Calculated properties

compound & symmetry & system & experimental value & functional & remark & calculated band gap E$_g$ [eV] \\
\hline
BiIn$_2$SbTe$_6$ & Pm, #6 & under biaxial strain of +1.5% in the (001) plane & - & r2SCAN+D3(BJ) & - & 0.28 \\
CdPSeTe2 & C2/m & - & - & PBE0 & - & 2.23 \\
chalcopyrite magnesium germanium phosphide & - & - & MgGeP2 (sphalerite, F-43m): band gap 2.0 eV & r2SCAN+D3(BJ) & - & 1.69 \\
Nb$_4$Ti$_3$Mo$_2$ & P$\bar{3}$m1, #164 & - & - & HISS+SOC & - & 0.00 \\
ordered AlP$_{0.5}$Sb$_{0.5}$ & Pmc2$_1$, #26 & - & - & MGGAC & - & 1.67 \\
AuAgCuZn & F$\bar{4}$3m, #216 & - & - & MS2 & - & 0.00 \\
LaInSiGe & P3m1 & - & - & LDA & - & 0.00 \\
zinc-blende cadmium telluride & - & under biaxial strain of -2% in the (111) plane & unstrained CdTe (F-43m): band gap 1.45 eV (bulk) & LC-ωPBE & - & 6.03 \\
TiMo6Ga & Amm2 & - & - & r²SCAN & - & 0.00 \\
ScHf2Pt3 & P4/mmm & - & - & HISS & - & 0.00 \\
HgZn$_3$S$_2$Se$_2$ & Amm2, #38 & - & - & GLLB-SC & - & 1.38 \\
ZrWCoSi2 & I-4m2 & - & - & r2SCAN+rVV10 & - & 0.00 \\
CaMnF6 & R-3 & -4.5% uniaxial strain along [0001] & - & HSE & - & 5.64 \\
HgSb$_2$Se$_2$Cl$_2$ & C2/m, #12 & under biaxial strain of +2.4% in the (001) plane & - & evGW@r2SCAN & - & 1.84 \\
AuCoPd2As2 & P-4m2 & - & - & HISS & - & 0.00 \\
MgWS$_4$ & P2/c, #13 & - & - & r²SCAN & doubtful: the gap is so narrow that the bands may be crossed or inverted & 0.08 \\
orthorhombic platinum silicide & Pnma, #62 & [010], [100] shear strain component = +6.75% & unstrained PtSi (B31, Pnma): band gap 0 eV (a metal, no gap) & mTASK & - & 0.00 \\
SrLaKSSe$_2$ & Cmcm, #63 & - & - & HISS+SOC & - & 3.20 \\
ordered Al$_{1.5}$In$_{0.5}$S$_3$ & Cm, #8 & under biaxial strain of +2% in the (001) plane & - & CAM-B3LYP & - & 6.35 \\
AgPdAu$_6$ & I4/mmm, #139 & - & - & SCAN & - & 0.00 \\
SrPtGe$_3$ & I4mm, #107 & +3.6% strain applied along the [001] axis & unstrained SrPtGe3 (BaNiSn3 type, I4mm): band gap 0 eV (a metal, no gap) & BEEF-vdW & - & 0.00 \\
YAgZrS$_4$ & Imma, #74 & - & - & HSE & - & 1.47 \\
LiCaP & P6$_3$/mmc, #194 & - & - & HSE & - & 1.98 \\
K$_2$NiF$_2$Br$_2$ & C2/m, #12 & - & - & HISS & - & 4.94 \\
W$_2$VSi$_2$Ge & Cmmm, #65 & in the unit cell of Ti$_2$VSi$_2$Ge & - & r²SCAN & - & 0.00 \\
CsInBr$_3$ & Imm2, #44 & -4.5% equibiaxial strain in (001), other strain components zero & - & r2SCANh & - & 3.61 \\
In2Ge2O7 & Fd-3m & - & In2Ge2O7 (C2/m): band gap 4.43 eV & HSE & - & 3.15 \\
RuRh2Pt & I-4m2 & - & - & TPSS & - & 0.00 \\
Cs$_2$RbIrH$_6$ & Fm$\bar{3}$m, #225 & - & - & DD-RSH-CAM & - & 5.89 \\
AlBN2 & Pc & +1.5% uniaxial strain along [001], other dimensions held & - & GW (G₀W₀@HSE06) & - & 4.35 \\
In$_2$Al$_2$GaSb$_4$As & Imm2, #44 & - & - & r2SCAN+D3(BJ)-ATM+SOC & - & 0.30 \\
fergusonite lanthanum niobate & - & - & optical gap 4.35 eV (from a fit that allows for excitons, at an unstated temperature, by diffuse reflectance, on a powder) & AM05 & - & 3.63 \\